Calculated properties

## Mg3O7Zn4 (space group #160), R3m ordering, 29% unlike pairs
rigid-ion Morse (force field) results
atomic volume: 11.8 Å3/atom

## WSe3 (space group P6/mmm)
PET-OMAD-S (machine-learned potential) results
atomic volume: 31.5 Å3/atom

## GeHf2O8Si (space group #82), (100)-plane biaxial strain: +2%
DFT-PBE results
atomic volume: 10.5 Å3/atom

## SnGe (space group R-3m)
GFN1-xTB (tight binding) results
atomic volume: 28.4 Å3/atom

## CrIr3 (space group Pm-3m)
PET-OMat-S (machine-learned potential) results
atomic volume: 13.9 Å3/atom

## BiO6Pb2Ta (space group #123)
PET-OMat-S (machine-learned potential) results
atomic volume: 15.7 Å3/atom

## AuMn3Zn2 (space group #65), -0.8% uniaxial strain parallel to [001]
MACE-MPA-0 (machine-learned potential) results
atomic volume: 14.7 Å3/atom

## NSc (space group #194), (0001)-plane biaxial strain: +1.5%
DFT (LDA) results
atomic volume: 13.1 Å3/atom
observed: unstrained NSc (Fm-3m): volume 10.94 Å³/atom (diffraction)

## Br2FNa (space group #123), P = 1.5 GPa
r2SCAN+D4 results
atomic volume: 22.2 Å3/atom

## Au7Cu3 (space group #5), (100)-plane biaxial strain: +3%
EAM (force field) results
atomic volume: 15.2 Å3/atom

## Ge13Sn (space group #8), (010)-plane biaxial strain: -3%
DFT-PBE results
atomic volume: 23.7 Å3/atom

## Al2As4BGa (space group #111)
GFN1-xTB (tight binding) results
atomic volume: 19.8 Å3/atom

## GeNi2Si (space group #25)
DFT-PBEsol results
atomic volume: 12.1 Å3/atom

## Co3NiAl4 (space group R3), -1% uniaxial strain along [11-20]
DFT-PBE results
atomic volume: 12.1 Å3/atom

## Fe7CoNi6 (space group P4/mmm), +1.2% uniaxial strain along [001]
MEAM (force field) results
atomic volume: 11.5 Å3/atom

## GaIn2N3 (space group #44)
PET-MAD-S 1.6 (machine-learned potential) results
atomic volume: 14.1 Å3/atom